DFT results

Formula  Space group  System  Functional  Remark  Result  measured
TlCuPSe3  P2_1/c, no. 14  -  perturbation theory (r²SCAN)  -  electronic relative permittivity εel provided to AMSET 8.4  -
GeSi2O6  C2/c, no. 15  -  DFT (r2SCAN)  -  mass density 2.97 g/cm^3; formation energy with respect to competing phases 42 meV/atom; E_coh per atom 5.94 eV/atom  -
Mn5GeSi2  Amm2  (010) surface  DFT (r2SCAN)  -  surface energy σ 1.7 J/m²  -
MgFeCrO4  Imma  -  r²SCAN+U  -  enthalpy of formation -2.3 eV/atom  -
ordered In1.5Ga0.5O3  R-3, no. 148  -  DFT (r2SCAN)  -  mass density 6.94 g/cm^3; formation energy with respect to competing phases 20 meV/atom; E_coh per atom 4.60 eV/atom  -
Li2Cu7Ga3  I4/mmm, no. 139  -  DFT (r2SCAN)  -  ρph(300 K) along the best-conducting direction (r2SCAN) 6.43 μΩ-cm  -
Ba3Fe2O6  I4/mmm, no. 139  -  r²SCAN+U  -  Λ50 (r2SCAN+U phonon BTE, 300 K) 40.0 nm; Γ_4ph/Γ_total of heat-carrying phonons at 300 K (r2SCAN+U, BTE) 4.5 %  -
HfZr5N3  Cmmm, no. 65  -  anisotropic Eliashberg theory in r²SCAN  -  Tc within anisotropic Migdal-Eliashberg theory at the r2SCAN level 0.9 K  -
cubic spinel CuIn5S8  -  -  HSEsol  -  net magnetic moment μ 0.0 μ_B/atom  -
K3Nb(O2)4  I-42m  -  DFT (r2SCAN)  -  mass density 3.12 g/cm^3; formation energy with respect to competing phases 96 meV/atom; E_coh per atom 4.18 eV/atom  -
Cu2GaBS4  I-4, no. 82  gap: HSE06, wavelength: 589, thickness: 500  r²SCAN with independent particles and HSE06's gap, where absorption reaches 1 per μm  -  photon energy at which the absorption coefficient reaches 1 μm⁻¹ 3.20 eV  -
InV2Cl6  P-31m  -  DFT (r2SCAN)  the magnetic order is undecided  net magnetic moment μ 0.6 μ_B/atom  -
Zr9Mo4B  P63/mmc  -  DFT (r2SCAN)  -  mass density 7.30 g/cm^3; formation energy with respect to competing phases 35 meV/atom; E_coh per atom 5.84 eV/atom; Fermi-level density of states 0.71 per eV per atom  -
InAl3Te4  P63mc  -  G0W0@r²SCAN (with r²SCAN's spin-orbit coupling added)  -  calculated G0W0+SOC direct band gap 2.45 eV; calculated difference between the direct and fundamental band gaps (G0W0+SOC) 0.46 eV  -
Ca3CrS5  P63/mcm  -  DFT (r2SCAN)  -  mass density 3.13 g/cm^3; formation energy with respect to competing phases 168 meV/atom; E_coh per atom 4.48 eV/atom; Fermi-level density of states 0.06 per eV per atom  -
Sr2FeTaO6  P2_1/c, no. 14  -  r²SCAN+U  -  net magnetic moment μ 0.0 μ_B/atom  -
Ta2N (ditantalum nitride)  P-3m1, no. 164  -  the Boltzmann equation for a metal (on r²SCAN's electron-phonon coupling, with PBEsol's spin-orbit correction)  -  r2SCAN electron mean free path at 300 K, including any spin-orbit correction 5.5 nm; resistivity due to electron-phonon scattering at 300 K 19.30 μΩ-cm; 300 K resistivity of 8-nm-wide square nanowires from r2SCAN, corrected for spin-orbit interaction where applicable 22.5 μΩ-cm; r2SCAN Drude scattering time τ of electrons at 300 K, including any SOC correction 6.7 fs; ρ_max/ρ_min over directions (r2SCAN, SOC-corrected where applicable) 1.82; lowest principal value of ρe-ph at 300 K from r2SCAN with any correction for spin-orbit interaction 13.52 μΩ-cm  Ta2N (hexagonal): resistivity 263 μΩ cm
rock-salt AgF  Fm-3m  no spin  DFT (r2SCAN)  -  calculated energy gap 0.0 eV  AgF (rocksalt, Fm-3m): band gap 2.8 eV (indirect)
TlMn3S6  P-3m1, no. 164  -  DFT (r2SCAN)  -  modulus of elasticity in shear 15 GPa; modulus of elasticity in tension 38 GPa  -
Sr4Bi2O  I4mm, no. 107  temperature: 300  Boltzmann equation in r²SCAN  -  ⟨Γ/ω⟩ (phonon BTE, r2SCAN, 300 K) 8.89 %  -
SnSb2Te4  R-3m, no. 166  -  vdW-DF3-opt2  -  mass density 6.39 g/cm^3; formation energy with respect to competing phases 1 meV/atom  density 6.493 g/cm³ (trigonal, calculated from lattice parameters)
chalcopyrite ZnGeP2  I-42d  -  QSGW with the vertex  -  quasiparticle band gap from QSGW including vertex corrections 2.13 eV; minimum vertical gap Eg,dir at the vertex-corrected QSGW level 2.20 eV  band gap 2.0 eV (single crystal, absorption edge and electroreflectance), smallest direct gap 2.37 eV (chalcopyrite, 300 K, A transition, pseudodirect material)
Y4Pd3Ga16  P4/mmm, no. 123  -  DFT (r2SCAN)  -  principal plasma energy ratio ħω_p,mid/ħω_p,max 1; solar absorptance αs (flat surface) 36 %; luminous transmittance in daylight (10 nm film) 15 %; −ε′/ε″ (633 nm) 0.15; power reflection coefficient at 633 nm 64 %; 633 nm reflectivity contrast between light polarizations 3 points  -
kappa-Hf9W4Co(10-11) slab  -  no spin  DFT (r2SCAN)  -  surface energy σ 2.4 J/m²  -
NdTiTaO6  Pna2_1, no. 33  -  r²SCANh  4f levels left out  calculated direct gap Eg^dir 4.47 eV; calculated Eg (with SOC) 4.45 eV  -
MgBe2P2  P-3m1, no. 164  -  Boltzmann equation in the hybrid HSE06  -  relative coherence contribution to the lattice thermal conductivity at 300 K (BTE, HSE06) 1.32 %; κL anisotropy (max/min) at 300 K from the HSE06 phonon BTE 1.42; κL along the lowest-κ direction at 300 K (HSE06, BTE) 10.95 W m-1 K-1; average phonon linewidth as a percentage of frequency at 300 K from a BTE calculation at the HSE06 level 1.06 %; average lattice thermal conductivity at 300 K (HSE06) 14.02 W m-1 K-1  -
LiMg8Au6(3-1-21) slab  R-3, no. 148  -  DFT (r2SCAN)  -  surface energy σ 0.9 J/m²  -
Nb2CAs MAX phase  P63/mmc  -  r²SCAN+rVV10, from the Fermi surface  -  average plasma frequency ωp 5.19 eV  -
Ca6HfO8  Fm-3m  -  DFT (r2SCAN)  -  maximum directional lattice thermal conductivity at 300 K from the Boltzmann transport equation with r2SCAN 7.53 W m-1 K-1; r2SCAN isotope effect P = (κ_pure − κ_nat)/κ_nat on the lattice thermal conductivity at 300 K 0.85 %  -
LaCoAl4  Pmma, no. 51  -  DFT (r2SCAN)  -  modulus of elasticity in shear 65 GPa; modulus of elasticity in tension 156 GPa  -
Co2Si  Pnma  -  r²SCAN+rVV10  -  principal plasma energy ratio ħω_p,mid/ħω_p,max 0.75; solar absorptance αs (flat surface) 42 %; luminous transmittance in daylight (10 nm film) 23 %; −ε′/ε″ (633 nm) 0.07; power reflection coefficient at 633 nm 58 %; 633 nm reflectivity contrast between light polarizations 5 points  -
ordered Mg0.25Zn0.75O  Pmn2_1, no. 31  -  Meep, on r²SCAN with the gap of HSE06  -  wire-grid polarisation extinction ratio for 248 nm light 4.6 dB; wire-grid polarizer transmittance at 248 nm 77 %  -